DFT (r2SCAN) run on rorisite (CaFCl) in P4/nmm, under biaxial strain of +1.2% in the (100) plane (remark: doubtful) finished: hole effective mass (harmonic mean over directions) = 6.452 m0
rVV10 run on AlBN2 in P-6m2 (remark: doubtful) finished: hole effective mass (harmonic mean over directions) = 1.860 m0
DFT (PBE) run on SiGe5N8 in Pm, under biaxial strain of -0.8% in the (001) plane (remark: doubtful) finished: hole effective mass (harmonic mean over directions) = 5.470 m0
DFT (PBEsol) run on HfZrGe2O8 in I-4 (remark: doubtful) finished: hole effective mass (harmonic mean over directions) = 1.392 m0
rVV10 run on SnGeBi4S8 in C2/m (remark: doubtful) finished: hole effective mass (harmonic mean over directions) = 0.461 m0
DFT (PBEsol) run on Zn4MgO5 in Imm2 (remark: doubtful) finished: hole effective mass (harmonic mean over directions) = 0.571 m0
DFT-LDA run on gallium monosulfide, ultrathin sheet, strained +1.5% along both in-plane axes (remark: doubtful) finished: hole effective mass (harmonic mean over directions) = 2.672 m0
DFT (PBEsol) run on delafossite copper(I) aluminate in R-3m (remark: doubtful) finished: hole effective mass (harmonic mean over directions) = 2.265 m0; vs lab value: hole mass = 0.6 m_e (delafossite 3R, single crystal, in the basal plane, 300 K, ARPES)
WC run on AlGaO3 in R3c, under biaxial strain of +1.6% in the (0001) plane finished: hole effective mass (harmonic mean over directions) = 1.809 m0, energy difference ΔE with respect to the unstrained lattice = 7.088 meV/atom, mean in-plane stress (negative in compression) = 7.874 GPa
r²SCAN+rVV10 run on Sc2GeSiO7 in Cm, under biaxial strain of -1.6% in the (001) plane (remark: doubtful) finished: hole effective mass (harmonic mean over directions) = 2.895 m0
DFT (PBE) run on Zn5CdMg2Se8 in R3m, under biaxial strain of -1% in the (0001) plane finished: hole effective mass (harmonic mean over directions) = 0.433 m0, energy difference ΔE with respect to the unstrained lattice = 1.737 meV/atom, mean in-plane stress (negative in compression) = -1.024 GPa
r²SCAN+D4 run on BiSbSe3 in R3m finished: hole effective mass (harmonic mean over directions) = 0.289 m0, isotropic shear modulus μ (Hill approximation) = 20.07 GPa, aggregate Young's modulus Y (VRH) = 49.87 GPa, elastic stiffness constant C11 = 86.18 GPa, elastic stiffness constant C12 = 24.85 GPa